Calculated properties

## cubic AsCu3Se4 (space group #215)
GGA-PBEsol results
remark: doubtful; metallic, and in good metals electrons carry most of the heat; the lattice part leaves out scattering by electrons, so may be too high
r²SCAN Wiedemann-Franz electronic thermal conductivity κ_el at 300 K: 16.00 W/m·K
average lattice thermal conductivity at 300 K: 4.196 W/m·K
average lattice thermal conductivity of the isotopically pure crystal at 300 K: 4.239 W/m·K
lab value: AsCu3Se4 (I-42m): thermal conductivity = 1.9 W/(m K) (300 K)

## Cd4HgS4Te (space group Imm2), +1% biaxial strain in the (001) plane
r²SCAN results
total energy per atom referenced to zero strain: 0.721 meV per atom
average in-plane stress (σ_xx + σ_yy)/2 (tensile > 0): 0.418 GPa

## trigonal MoSe3TeZr (space group #156)
rVV10 results
E_form: -0.67 eV atom⁻¹

## cubic Fe4HfPd (space group #216), applied [110]–[001] shear of +6.75%
r²SCAN results
net magnetization: 1.59 Bohr magnetons per atom

## CdZnTe2 (space group R3m)
DD-r²SCANH results
calculated bandgap: 1.77 eV

## TlBiS2 (space group R-3m), at 2 GPa
r²SCAN results
remark: doubtful
direction-averaged optical dielectric constant: 13.55
average lattice thermal conductivity at 300 K: 1.633 W/m·K
lattice thermal conductivity perpendicular to the c axis at 300 K: 1.747 W/m·K
κ_L along the c axis at 300 K: 1.404 W/m·K
average lattice thermal conductivity of the isotopically pure crystal at 300 K: 1.634 W/m·K
orientationally averaged refractive index in the long-wavelength limit: 3.681
lab value: TlBiS2 (R-3m) at ambient pressure: thermal conductivity = 0.875 W/(m K) (300 K)

## tetragonal Ga3La2Sr (space group #123)
GGA-PBEsol results
minimum optical phonon frequency ω_min at the Γ point (imaginary modes negative): 53.64 1/cm

## BaSnSSe (space group Pmm2)
PET-MAD-S 1.6 (machine-learned potential) results
V/N: 32.0 Å3/atom

## orthorhombic Mn6Nb2TaV3 (space group #65)
GGA-PBEsol results
remark: doubtful: it relaxed to a cell whose proportions differ from the given one's by over 8%
bulk modulus: 251 GPa

## tetragonal AsCa4CsP2 (space group #123)
GGA-PBEsol results
calculated bandgap: 0.54 eV

## BaZn3In (space group I4mm)
vdW-DF3-opt2 results
V/N: 23.5 Å3/atom

## GeSSe (space group P21/c)
LDA results
V/N: 24.0 Å3/atom

## Sr2La2O2S3 (space group C2/m)
MACE-MPA-0+D3(BJ) (machine-learned potential) results
bulk modulus: 48 GPa

## monoclinic Br3H3S3TiZr2 (space group #8)
r²SCAN+D3(BJ)-ATM results
E_form: -1.38 eV atom⁻¹

## B1 magnesium selenide
DD-r²SCANH results
calculated bandgap: 3.38 eV
lab value: MgSe (zincblende, F-43m): band gap = 4.0 eV

## rhombohedral Ag2I6Te (space group #148)
r²SCAN+D3(BJ) results
minimum optical phonon frequency ω_min at the Γ point (imaginary modes negative): 21.71 1/cm